Calculated properties

We ran HSE12 on a (11$\bar{2}$0) slab of Sr$_{2}$SbBr (space group R$\bar{3}$m, #166) (film thickness 4.7 Å) and found that its calculated min. direct gap is 1.936 eV.
We ran HSE12 on KCNSe (space group P2$_{1}$/c, #14) and found that its calculated min. direct gap is 5.035 eV.
When a (1 1 0) slab of ordered Mg$_{0.5}$Zn$_{0.5}$S (space group Pmn2$_{1}$, #31) (film thickness 10.1 Å) is calculated with HSE06, the calculated min. direct gap is 3.872 eV.
When a (11$\bar{2}$0) slab of NiPtHf$_{2}$Si$_{2}$ (space group R3m, #160) (film thickness 4.2 Å) is calculated with PBEsol (remark: doubtful: the gap is so narrow that the bands may be crossed or inverted), the calculated min. direct gap is 0.148 eV.
When a (11$\bar{2}$0) slab of ordered Cd$_{0.75}$Hg$_{0.25}$S$_{0.5}$Se$_{0.5}$ (space group R3m, #160) (film thickness 6.3 Å) is calculated with HSE12, the calculated min. direct gap is 2.516 eV.
We ran optB88-vdW on a (11$\bar{2}$0) slab of LaCsSTe (space group R3m, #160) (film thickness 4.5 Å) and found that its calculated min. direct gap is 2.376 eV.
When a (1 1 0) slab of BiNa$_{2}$Rb (space group Fm$\bar{3}$m, #225) (film thickness 11.3 Å) is calculated with HSE06, the calculated min. direct gap is 0.378 eV.
We ran sX-LDA on MgLiCl$_{2}$Br (space group P2$_{1}$/m, #11) and found that its calculated min. direct gap is 5.530 eV.
When ordered BiOBr$_{0.5}$I$_{0.5}$ (space group P4mm, #99) is calculated with rVV10, the calculated min. direct gap is 1.762 eV.
When a sheet of SnMgAt$_{4}$ (space group C2/m, #12) (1L) is calculated with HISS+SOC, the calculated min. direct gap is 2.218 eV.
When ordered Cs$_{1.5}$Rb$_{0.5}$NaAs (space group P3m1, #156) is calculated with WC, the calculated min. direct gap is 0.337 eV.
When a (0 1 0) slab of ordered Mg$_{0.4}$Cd$_{0.6}$S (space group Imm2, #44) (film thickness 10.2 Å) is calculated with HISS+SOC, the calculated min. direct gap is 3.389 eV.
We ran HSE06 on a (1 1 1) slab of Se (space group Pm$\bar{3}$m, #221) (film thickness 9.7 Å) and found that its calculated min. direct gap is 0.994 eV. Measurements on bulk Se (P3221) find a smallest direct gap of 1.95 eV (at an unstated temperature).
When a (1 0 0) slab of ordered Cd$_{0.8}$Zn$_{0.2}$S$_{0.8}$Se$_{0.2}$ (space group Imm2, #44) (film thickness 8.1 Å) is calculated with LDA, the calculated min. direct gap is 1.433 eV.
We ran HSEsol on the (001) surface of SrPtH4 (space group Immm) (3.5 Å film) and found that its calculated min. direct gap is 2.568 eV.
When ordered FrBr$_{0.4}$I$_{0.6}$ (space group C2/m, #12) is calculated with HSE06, the calculated min. direct gap is 4.473 eV.
We ran HSE06+D3(BJ) on a sheet of ordered GaSe$_{0.5}$S$_{0.5}$ (space group Pm, #6) (2-layer stack) and found that its calculated min. direct gap is 2.669 eV and its directional harmonic mean hole mass ⟨1/m$_{h}$*⟩⁻¹ is 3.556 m_0.
When SbSeCl (space group P2$_{1}$/m, #11) is calculated with PBEsol+D3(BJ), the calculated min. direct gap is 1.058 eV.
We ran PBEsol on a (1 0 0) slab of Ag$_{2}$SiSe$_{3}$ (space group Cmc2$_{1}$, #36) (film thickness 6.0 Å) and found that its calculated min. direct gap is 1.634 eV.
When a (0 1 0) slab of ZnBeS$_{2}$ (space group Pmc2$_{1}$, #26) (film thickness 12.5 Å) is calculated with mTASK, the calculated min. direct gap is 4.957 eV.
When a (1 0 0) slab of ordered In$_{0.5}$Al$_{0.5}$As$_{0.5}$Sb$_{0.5}$ (space group Pmn2$_{1}$, #31) (film thickness 19.5 Å) is calculated with rSCAN, the calculated min. direct gap is 1.202 eV.
We ran HSE06+D3 on a sheet of BiNO$_{4}$ (space group Aem2, #39) (2-layer stack) and found that its calculated min. direct gap is 4.475 eV.
We ran r2SCAN+D3(BJ) on ZrSe2Cl2 (space group C2/m) and found that its calculated min. direct gap is 1.194 eV.
We ran r2SCAN on a (1 0 0) slab of YbLaO$_{3}$ perovskite (film thickness 9.0 Å) (remark: 4f levels left out) and found that its calculated min. direct gap is 3.570 eV.
When a (1 0 0) slab of LaSeCl (space group Pnma, #62) (film thickness 18.8 Å) is calculated with TASK, the calculated min. direct gap is 2.356 eV.
When a (11$\bar{2}$0) slab of ZnKP (space group P6$_{3}$/mmc, #194) (film thickness 4.0 Å) is calculated with HISS, the calculated min. direct gap is 2.133 eV.
When CdZn3Te4 (space group R3m) is calculated with HISS, the calculated min. direct gap is 2.142 eV.
We ran HSE06 on a (0 1 0) slab of KAsF$_{6}$ (space group C2/m, #12) (film thickness 15.4 Å) and found that its calculated min. direct gap is 8.308 eV.
When a (1 1 0) slab of NaBH$_{3}$ (space group P$\bar{1}$, #2) (film thickness 11.2 Å) is calculated with HISS, the calculated min. direct gap is 6.048 eV.
We ran HISS on Hg$_{3}$S$_{2}$Se (space group Cc, #9) and found that its calculated min. direct gap is 0.537 eV.
We ran HSEsol on a (0 0 1) slab of SrHN (space group Pnma, #62) (film thickness 11.1 Å) and found that its calculated min. direct gap is 2.094 eV.
We ran HISS on a film, in (001) orientation, of KMnO4 (approximately 11 Å thick, with S on the outermost O sites) and found that its calculated min. direct gap is 1.729 eV.